Computed values

compound & symmetry & functional & remark & result & experimental value \\
\hline
Co3 Ge5 Si1 & C2/m, No. 12 & r2SCAN & the magnetic order is undecided & largest atomic moment 0.52 μB; magnetisation 0.08 T; size of the spin polarisation at Fermi level 8 %; lead of parallel spins over the best other order 3 meV per magnetic atom & - \\
tungsten pentoxide & P2/m, No. 10 & r2SCAN+U & - & largest atomic moment 0.66 μB; magnetisation 0.00 T; size of the spin polarisation at Fermi level 0.00 %; lead of parallel spins over the best other order -11 meV per magnetic atom & - \\
As32 Be16 Sn15 Tc1 & P-4, No. 81 & r2SCAN & the magnetic order is undecided & largest atomic moment 0.69 μB; magnetisation 0.01 T; lead of parallel spins over the best other order 0.0 meV per magnetic atom & - \\
Mo1 N2 Ti1 & P-6m2, No. 187 & r2SCAN & the magnetic order is undecided & largest atomic moment 0.16 μB; magnetisation 0.10 T; size of the spin polarisation at Fermi level 24 %; lead of parallel spins over the best other order 0.2 meV per magnetic atom & - \\
B4 Co3 Fe1 & Pm, No. 6 & r2SCAN & the magnetic order is undecided & largest atomic moment 1.68 μB; magnetisation 0.20 T; size of the spin polarisation at Fermi level 52 %; lead of parallel spins over the best other order 0.0 meV per magnetic atom & - \\
double perovskite LiLa2MoO6 & - & r2SCANh & the magnetic order is undecided & largest atomic moment 0.48 μB; magnetisation 0.09 T; lead of parallel spins over the best other order 0.0 meV per magnetic atom & - \\
alpha-copper(II) iodate & - & r2SCAN+U+rVV10 & - & largest atomic moment 0.74 μB; magnetisation 0.00 T; lead of parallel spins over the best other order -1 meV per magnetic atom & - \\
pyrochlore Y2Mn2O7 & - & r2SCAN+U+rVV10 & - & largest atomic moment 2.69 μB; magnetisation 0.58 T; lead of parallel spins over the best other order 5 meV per magnetic atom & saturation moment per atom = 0.4818 μB (powder, 5 K, magnetization versus field) \\
O7 Sc2 V2 & C2/m, No. 12 & r2SCAN+U & the magnetic order is undecided & largest atomic moment 0.83 μB; magnetisation 0.17 T; lead of parallel spins over the best other order 0.7 meV per magnetic atom & - \\
Mn1 S3 Sb1 & C2/m, No. 12 & r2SCAN+rVV10 & - & largest atomic moment 4.21 μB; magnetisation 0.00 T; lead of parallel spins over the best other order -34 meV per magnetic atom & - \\
Ba1 Mn2 O3 & Immm, No. 71 & PBEsol & - & largest atomic moment 3.61 μB; magnetisation 0.00 T; lead of parallel spins over the best other order -223 meV per magnetic atom & ordered moment = 4.7 μB (for Mn, roughly, at 3 K, by neutron diffraction, on a powder) \\
Ni3O4 & Cmmm & r2SCAN+U+rVV10 & - & largest atomic moment 1.66 μB; magnetisation 0.00 T; lead of parallel spins over the best other order -109 meV per magnetic atom & - \\